## rock-salt CaS (space group Fm-3m)
DFT (PBE) results
mean electronic relative permittivity: 4.991
long-wavelength refractive index (mean over directions): 2.234
birefringence (extraordinary less ordinary index): 0.000

## C$_2$SiSn (space group P6$_3$mc), -1% strain applied along the [0001] axis
DFT (PBEsol) results
mean electronic relative permittivity: 8.383

## AgCs$_2$F$_6$Y (space group Fm-3m), +1.5% (110) biaxial strain
DFT (PBE) results
mean electronic relative permittivity: 2.426
long-wavelength refractive index (mean over directions): 1.557

## CdH$_2$O$_2$ (space group P-3m1), -0.5% strain applied along the [0001] axis
DFT-LDA results
mean electronic relative permittivity: 3.718
long-wavelength refractive index (mean over directions): 1.928
birefringence (extraordinary less ordinary index): -0.229
lowest optical phonon at the zone centre (negative if imaginary): 254.3 cm⁻¹
experiment: unstrained CdH2O2 (P-3m1): refractive index = 1.802 (at 589 nm, in the basal plane)

## lithium hydride (LiH) (space group Fm-3m)
DFT (PBEsol) results
mean electronic relative permittivity: 4.717
long-wavelength refractive index (mean over directions): 2.172
birefringence (extraordinary less ordinary index): 0.000
experiment: electronic permittivity = 3.6 (table mostly at 300 K), refractive index = 1.9 (prism indices at 436-589 nm extrapolated to infinite wavelength)

## Al$_2$As$_3$Ga (space group I-4m2), +1% (001) biaxial strain
DFT (PBE) results
remark: doubtful
mean electronic relative permittivity: 11.26

## BAlNP (space group R3m), +2% biaxial strain in the (0001) plane
DFT-LDA results
mean electronic relative permittivity: 7.226

## GeHfO$_4$ (space group P6$_3$mc)
r2SCAN meta-GGA results
mean electronic relative permittivity: 2.213
long-wavelength refractive index (mean over directions): 1.488
birefringence (extraordinary less ordinary index): 0.002

## MoS$_4$W (space group P-6m2), +2.4% (0001) biaxial strain
PBE+D3(BJ) results
remark: doubtful
mean electronic relative permittivity: 12.55
long-wavelength refractive index (mean over directions): 3.543

## zinc-blende boron antimonide
DFT-LDA results
mean electronic relative permittivity: 10.95
long-wavelength refractive index (mean over directions): 3.309
birefringence (extraordinary less ordinary index): 0.000

## hexagonal cadmium telluride
DFT (PBE) results
remark: doubtful
mean electronic relative permittivity: 8.484
long-wavelength refractive index (mean over directions): 2.913
experiment: CdTe (sphalerite, F-43m): electronic permittivity = 7.21; CdTe (zincblende, F-43m): refractive index = 2.84 (single crystal, at 1000 nm)

## Ca$_3$O$_4$Zn (space group Pm-3m)
DFT (PBEsol) results
remark: doubtful
mean electronic relative permittivity: 4.866
long-wavelength refractive index (mean over directions): 2.206

## zinc-blende AlP (space group F-43m)
DFT (PBEsol) results
mean electronic relative permittivity: 8.322
long-wavelength refractive index (mean over directions): 2.885
birefringence (extraordinary less ordinary index): 0.000
experiment: electronic permittivity = 7.54, refractive index = 3 (zincblende, at 500 nm)

## monoclinic AlCl₃ (space group #12)
PBE+D3 results
mean electronic relative permittivity: 3.097
long-wavelength refractive index (mean over directions): 1.760
experiment: refractive index = 1.56 (at 589 nm)

## AlAsIn$_2$P$_2$ (space group Cm), +1% strain applied along the [010] axis
DFT (PBEsol) results
remark: doubtful
mean electronic relative permittivity: 11.13
long-wavelength refractive index (mean over directions): 3.336

## boron nitride (BN) (space group F-43m)
DFT-LDA results
mean electronic relative permittivity: 4.563
long-wavelength refractive index (mean over directions): 2.136
birefringence (extraordinary less ordinary index): 0.000
experiment: electronic permittivity = 4.5 (cubic, 300 K), refractive index = 2.1 (zinc blende, 300 K, infrared); BN (hexagonal layered (hBN), P63/mmc): size of the birefringence = 0.9 (single crystal, at 250 nm, optically negative, imaging spectroscopic ellipsometry)